Within HSE06@PBE, Zn2MgO3 (Cm, no. 8) (ordering with Cm symmetry, 44% of pairs unlike) is found to have a computed direct band gap of 3.276 eV. In the lab, Zn2MgO3 (alloy, P63mc) shows a band gap of 3.99 eV (film, optical transmission).
Within GW (G0W0@LDA), Mg2AsCl (P3m1, no. 156) ((0001) biaxial strain, ε∥ = +2.4%, ε⊥ = 0) is found to have a computed direct band gap of 2.014 eV.